First-principles data

Q: What does DFT (PBEsol) give for face-centered cubic Zr?
A: The volume is 22 Å³/atom.
When Zr (Im-3m) is measured, the volume is 23.72 Å³/atom (diffraction).

Task: estimate the PBE+D3(BJ) result for the (11-20) surface of ZnSiP2 in P3m1 (3.7 Å film).
Answer: computed smallest direct gap 1.869 eV
When bulk ZnSiP2 (chalcopyrite, I-42d) is measured, the smallest direct gap is 2.96 eV (298 K, at Gamma).

Task: estimate the PBE+D3(BJ) result for an ultrathin sheet of orthorhombic Hg2GeO4 in Fddd (thickness of 2 layers).
Answer: ionization energy 6.8 eV

Q: What does DFT (PBE) give for a (110)-oriented film of AuInSn2 (ca. 7 Å thick, in the ordered crystal's own setting, outermost In sites occupied by Pd)?
A: The work function is 4.3 eV.

Q: What does DFT (PBE) give for monoclinic SrCa5 in C2/m?
A: The volume is 44 Å³/atom.

Task: estimate the DFT (PBEsol) result for tetragonal BaPbTi2O6 in I4mm.
Answer: density 7.018 g/cm³, mean distance to the nearest neighbour 2.042 Å, lattice constant a 5.556 Å, lattice constant c 8.222 Å, mean distance from Pb to its 8 nearest neighbours 2.672 Å and mean distance from Ba to its 8 nearest neighbours 2.768 Å

Q: What does PBEsol+D3(BJ) give for a (11-20)-oriented surface of rhombohedral HgZn4S5 in R3m (slab thickness = 7.7 Å)?
A: The computed smallest direct gap is 2.148 eV.

Q: What does SevenNet-l3i5 (machine-learned potential) give for a neutral Va_{Ti} center in antiferrodistortive SrTiO3 (40-atom supercell, referenced to the pure elements)?
A: The formation energy is 14.3 eV.